Simulation summary

## KNbO3 in R-3
r²SCAN+D3(BJ) results
cell volume per atom: 15.0 Å^3/atom
experimental value: KNbO3 (P4mm): volume 12.98 Å³/atom (diffraction)

## MgHg3STe3 in Amm2
r2SCAN meta-GGA results
lowest optical phonon frequency at Γ (imaginary shown as negative): 15.18 cm^-1

## intermetallic RuCu₂Ag in F4̄3m
LDA (VWN) results
calculated band gap: 0.00 eV

## AuCu6Zn in P4/mmm, on the lattice of NiCu6Zn
DFT (PBEsol) results
D(E) averaged from about 0.2 eV below to about 0.2 eV above E_F: 0.250 states/eV per atom